{"formula": "GaBiSeO6", "sg": "No. 149", "xc": "r2SCAN", "remark": "without LO-TO splitting", "maximum zone-center phonon frequency (no LO-TO splitting) [cm-1]": 697}
{"formula": "Ru2Si", "sg": "No. 225", "case": "at 4 GPa", "xc": "optB88-vdW", "remark": "without LO-TO splitting", "maximum zone-center phonon frequency (no LO-TO splitting) [cm-1]": 391}
{"formula": "Cu2AuZr", "sg": "No. 25", "xc": "PBEsol", "remark": "without LO-TO splitting", "maximum zone-center phonon frequency (no LO-TO splitting) [cm-1]": 214}
{"formula": "1T-NbTe2", "sg": "P-3m1", "xc": "LDA", "remark": "without LO-TO splitting", "maximum zone-center phonon frequency (no LO-TO splitting) [cm-1]": 260, "experiment": "NbTe2 (monoclinic distorted 1T, C2/m): highest zone-centre phonon 254.1 cm⁻¹ (Raman spectroscopy)"}
{"formula": "Ti3Te", "sg": "Cmcm", "xc": "PBEsol", "remark": "without LO-TO splitting", "maximum zone-center phonon frequency (no LO-TO splitting) [cm-1]": 285}
{"formula": "GaN", "xc": "PBEsol+D4", "remark": "without LO-TO splitting", "maximum zone-center phonon frequency (no LO-TO splitting) [cm-1]": 694, "experiment": "highest zone-centre phonon 692 cm⁻¹ (300 K, inelastic x-ray scattering)"}
{"formula": "CaSr2BaSe4", "sg": "No. 10", "case": "ε = -3% along [100], all other strain components zero", "xc": "r2SCAN", "remark": "without LO-TO splitting", "maximum zone-center phonon frequency (no LO-TO splitting) [cm-1]": 193}
{"formula": "RbF2", "sg": "No. 139", "case": "+1% strain applied along the [100] axis", "xc": "r2SCAN", "remark": "without LO-TO splitting", "maximum zone-center phonon frequency (no LO-TO splitting) [cm-1]": 419}
{"formula": "In3B2P2Sb3", "sg": "R3m", "xc": "PBEsol", "remark": "without LO-TO splitting", "maximum zone-center phonon frequency (no LO-TO splitting) [cm-1]": 525}
{"formula": "CaSrSb4", "sg": "No. 2", "case": "+1% (001) biaxial strain", "xc": "PET-OMat-S (machine-learned potential)", "remark": "without LO-TO splitting", "maximum zone-center phonon frequency (no LO-TO splitting) [cm-1]": 154}
{"formula": "B2NSb", "sg": "No. 122", "xc": "r2SCAN", "remark": "without LO-TO splitting", "maximum zone-center phonon frequency (no LO-TO splitting) [cm-1]": 811}
{"formula": "SiO2", "sg": "No. 72", "xc": "PET-MAD-S 1.6 (machine-learned potential)", "remark": "without LO-TO splitting", "maximum zone-center phonon frequency (no LO-TO splitting) [cm-1]": 1172, "experiment": "SiO2 (P42/mnm): highest zone-centre phonon 966.2 cm⁻¹ (Raman)"}